First-principles data

| Formula | Symmetry | Theory | θ<sub>D</sub> from elastic constants [K] | observed |
|---|---|---|---|---|
| ordered MgSb<sub>0.5</sub>As<sub>1.5</sub> | Cmc2<sub>1</sub> | DFT-r2SCAN | 248.6 | - |
| MoP | P6<sub>3</sub>/mmc | DFT-HSE06 | 647.9 | MoP (hexagonal WC-type, P-6m2): Debye temperature = 573 K (single crystal, calorimetric, specific heat) |